DFT results

| Compound | Space group | System | Functional | Remark | Result | experiment |
|---|---|---|---|---|---|---|
| TiGeO4 | Cmmm | - | PBEsol | - | lattice constant a 6.403 Å; lattice constant b 6.429 Å; lattice constant c 2.894 Å; density 5.144 g/cm³; mean distance to the nearest neighbour 1.912 Å; shortest distance between two atoms 1.898 Å | - |
| FeMnTe$_2$ | P-4m2 | nanosheet, 1 layer | LDA | - | energy of formation 0.09 eV per atom | - |
| GeP | - | Si substitutional on P (site 1 of 3) in a sheet, 1 in 18 | PBE | doubtful: it includes the strain energy of another functional's geometry | substitution energy 1.52 eV | - |
| HgGeBr3Cl3 | - | sheet | HSE06@PBE | doubtful | ionization potential 7.77 eV | - |
| MoP | P-6m2 | (11-20) surface, 6.4 Å film | PBE | doubtful: it includes the strain energy of another functional's geometry | surface energy 2.36 J/m² | - |
| La$_3$ThZn$_2$ | Fmm2 | - | PBEsol | - | volume 26.5 Å³ per atom | - |
| hexagonal CdS (11-20) | - | 6.2 Å film | PBEsol | - | surface energy 0.42 J/m² | - |
| Nb$_2$O$_5$ (0 1 0) | Pmmn | 6.5 Å film | r²SCAN | - | ionization potential 6.08 eV | Nb2O5 (phase not stated): ionisation energy = 7.79 eV |
| AuCuSn$_2$ | Imm2 | - | PBE | - | energy of formation -0.06 eV per atom | - |
| FeMnNi | P3m1 | - | r²SCAN | - | density of states within about 0.4 eV of the Fermi level 1.305 states/eV per atom | - |
| CoNi$_4$Si$_{10}$ | Immm | In substitutional on Si (next to 2 Co, 2 Ni and 6 Si), 5% In | PBEsol | doubtful: the average over energy may be far from the value at the Fermi level itself, and can even change the other way | density of states within about 0.4 eV of the Fermi level 0.222 states/eV per atom | - |
| AlB2-type B$_2$Y (11-20) | - | 6.5 Å film | r²SCAN | - | surface energy 2.01 J/m² | - |
| As2S3 | P21/c | sheet, 1 layer | HSE06@PBE | - | computed smallest direct gap 3.134 eV | bulk As2S3 (phase not stated): smallest direct gap = 2.9 eV (single crystal, 10 K, strong direct-transition edge, optical absorption) |
| ScZn2 | I41/amd | - | PBE | - | density of states within about 0.4 eV of the Fermi level 0.645 states/eV per atom | - |
| rock-salt BaTe (1 1 0) | Fm-3m | 7.5 Å film | PBEsol | - | electron affinity 2.77 eV | BaTe (cubic, Fm-3m): electron affinity = 1.43 eV (298 K) |
| GeSiO4 | P21/c | Bi substituting for Ge, 1 in 8 | PBEsol | doubtful: it includes the strain energy of another functional's geometry | substitution energy 5.06 eV | - |
| ordered In$_{0.5}$Al$_{0.5}$As$_{0.5}$P$_{0.5}$ (11-20) | P3m1 | 6.2 Å film | PBE | - | electron affinity 4.34 eV | - |
| α-ThSi2-type LaSi$_2$ (1 0 0) | - | 8.5 Å film | PET-OMAD-S (machine-learned potential) | - | surface energy 0.78 J/m² | - |
| MoSeTe | P6$_3$mc | neutral Mo-on-Te antisite, 24-atom cell | rev-vdW-DF2 | - | mean outward shift of the defect site's first shell of neighbours -0.113 Å; largest shift of a host atom 0.129 Å | - |
| BiSbTe$_3$ | Cm | nanosheet, 2 layers | PBE+D3(BJ) | - | cleavage energy 0.45 J/m² | - |
| A15 IrTi$_3$ | - | Cd substitutional on Ir, 12.5% Cd | LDA | - | density of states within about 0.4 eV of the Fermi level 1.294 states/eV per atom | - |
| CoCu$_2$ (0 0 1) | I4/mmm | 22.5 Å film | RPBE | - | density of states within about 0.2 eV of the Fermi level 0.847 states/eV per atom; spin polarisation near the Fermi level -61.84 %; largest spin moment on one atom 1.684 μB | - |
| C54 Si$_2$Ti (0 1 0) | - | 6.1 Å film | PBE | - | work function 4.70 eV | Si2Ti (Fddd): work function = 4 eV |
| spinel Al$_2$CdS$_4$ | Fd-3m | - | PBEsol | - | volume 19.3 Å³ per atom | Al2CdS4 (I-4): volume = 22.82 Å³/atom (diffraction) |
| ordered Hf$_{0.5}$Ti$_{0.5}$Ge$_{0.5}$Si$_{1.5}$ (1 0 0) | C2 | 4.3 Å film | PBE | - | computed band gap 0.00 eV | - |
| P$_4$Sb$_2$Zn$_3$ | P-43m | - | PBE | - | lattice constant a 6.019 Å; density 4.292 g/cm³; mean distance to the nearest neighbour 2.583 Å; mean distance from Zn to its 4 nearest neighbours 2.593 Å | - |
| Ge2Si | Pmn21 | (100) surface, 7.8 Å film, hydrogen-capped | HSE06 | - | computed band gap 1.92 eV | - |
| ordered In$_{0.5}$Al$_{0.25}$Ga$_{0.25}$P (0 1 0) | Cm | 10.1 Å film | r²SCAN | - | electron affinity 4.20 eV | - |
| HfO$_6$RuSr$_2$ | I4/m | - | PBEsol | - | density of states within about 0.4 eV of the Fermi level 0.299 states/eV per atom; spin polarisation near the Fermi level -60.53 %; largest spin moment on one atom 1.381 μB | - |
| Hf$_2$Si (1 0 1) | I4/mcm | 6.0 Å film | LDA | - | computed band gap 0.00 eV | - |
| O$_2$SbTl | P4mm | Zn substitutional on Tl, under -2.25% of biaxial strain in the (001) plane (on the ordered crystal's own axes), 12.5% Zn | LDA | - | net spin moment of the cell 1 μB; largest spin moment on one atom 0.059 μB | - |
| In2GaAl2Sb5 | Imm2 | - | PET-MAD-S 1.6+D3(BJ) (machine-learned potential) | - | bulk modulus 48 GPa | - |